The (11-20) facet of Na2ThF6 (P-31m, No. 162) (5.6 Å thick film) was studied in HSE06, where its ionisation energy equals 9.4 eV.
A zinc-for-gallium substitution (Zn_Ga) in Ga2Se2Te (I41md, No. 109) (substitution level 1/16) was studied in r2SCAN, where its unit-cell parameter a equals 7.326 Å, its unit-cell parameter c equals 10.85 Å, its average distance from the dopant site to its 4 nearest neighbors equals 2.518 Å and its per-atom volume change ΔV/V0 equals -0.227 %.
Within r2SCAN, Hf3ZrAl2 (P-3m1, No. 164) is found to have a bulk modulus K of 115 GPa.
A (110) slab of MoRu2Al (roughly 8 angstroms thick) was studied in PBEsol, where its unit-cell parameter a equals 4.190 Å, its b-axis length equals 6.262 Å, its average nearest-neighbor distance ⟨dNN⟩ equals 2.545 Å and its thickness d from the bottommost to the topmost atom equals 6.714 Å.
Within HSE03, the (110) surface of MgScZr2 (P4mm) (4.5 Å film) is found to have a calculated energy gap of 0.0 eV.
In6TeSe2S12 (I4/m) was studied in PET-OMat-S (machine-learned potential), where its E_form equals -0.3 eV/atom.
Within r2SCAN+SOC, an aluminum-for-gallium substitution (Al_Ga) (8-fold site) in Y2Pt4NiGa3 (C222, No. 21) (substitution level 1/9) is found to have a DOS near EF (about ±0.4 eV) of 0.518 states/eV per atom.
Cd substituting for Tl in Tl2ReCl6 (Fm-3m) (1 in 8) was studied in r2SCAN (remark: not the ground state; doubtful), where its unit-cell parameter a equals 9.863 Å.
The (110) facet of Rh4PdAl5 (P4/mmm, No. 123) (6.3 Å thick film) was studied in HSE06, where its calculated energy gap equals 0.0 eV.
A neutral copper vacancy (V_Cu) in Pd5CuSn2 (Pbam, No. 55) (32-atom supercell, referenced to the pure elements) was studied in PBEsol, where its defect formation enthalpy ΔHf equals 0.8 eV.
Within PBEsol, the (110) facet of Cu2ZnGeS2Se2 (Pmn21, No. 31) (10.0 Å thick film) is found to have a calculated direct band gap of 0.996 eV. In experiments on Cu2ZnGeS2Se2 (alloy, I-4), the band gap is 1.69 eV (film, external quantum efficiency edge).
The (110) surface of Mg2SSe (I-42d) (6.1 Å film) was studied in PBEsol, where its surface energy σ equals 0.6 J/m².
Neutral aluminum on the cobalt site (Al_Co) (site 3 of 3) in IrCo3Al4 (P4/mmm, No. 123) (32-atom supercell, referenced to the pure elements) was studied in PBEsol, where its defect formation enthalpy ΔHf equals 1.7 eV.
Within mBEEF, a (110) slab of WIr (roughly 8 Å in thickness, corresponding to a {100} face of the cubic parent) is found to have a DOS near EF (about ±0.2 eV) of 0.875 states/eV per atom.
Nb2MoSi (P42/mmc, No. 131) was studied in PBEsol+DMFT, where its calculated energy gap equals 0.0 eV.
Al5NAs3Sb (P1) was studied in PBEsol, where its calculated E_gap (HOMO-LUMO) equals 0.000 eV.
A manganese-for-vanadium substitution (Mn_V) in Zr2V3Ir (R-3m, No. 166) (substitution level 1/12) was studied in r2SCAN, where its unit-cell parameter a equals 5.154 Å, its unit-cell parameter c equals 12.81 Å, its average distance from the dopant site to its 6 nearest neighbors equals 2.542 Å and its per-atom volume change ΔV/V0 equals -1.015 %.
MgZr5ScSn (Amm2, No. 38) was studied in PBEsol, where its polycrystalline longitudinal elastic wave velocity vl equals 4.914 km/s, its transverse sound velocity vt of the polycrystalline aggregate equals 2.642 km/s and its Debye temperature from elastic constants equals 315.1 K.
Within PET-MAD-S 1.6 (machine-learned potential), the (110) facet of Ag2HgGeS2Se2 (Fmm2, No. 42) (8.6 Å thick film) is found to have a surface energy σ of 0.5 J/m².
A neutral Si-on-Fe antisite in CaFeNiSi2 (I-4m2) (45-atom cell, from the pure elements) was studied in HSE06 (remark: doubtful: it includes the strain energy of another functional's geometry), where its defect formation enthalpy ΔHf equals -0.3 eV.
The (110) facet of CaNiIn4 (Cmcm, No. 63) (12.7 Å thick film) was studied in HISS, where its DOS near EF (about ±0.2 eV) equals 0.365 states/eV per atom.
Within PBEsol, the (010) surface of Sc5ZrP6 (C2/m) (11.1 Å film) is found to have a calculated energy gap of 0.0 eV.
MgZrSe2 (P63/mmc, No. 194) was studied in r2SCAN, where its atomic volume equals 20 Å3/atom.
Within HSE06, the (100) surface of Sn2HgBi2 (P4/mbm) (4.3 Å film) is found to have a DOS near EF (about ±0.2 eV) of 0.071 states/eV per atom.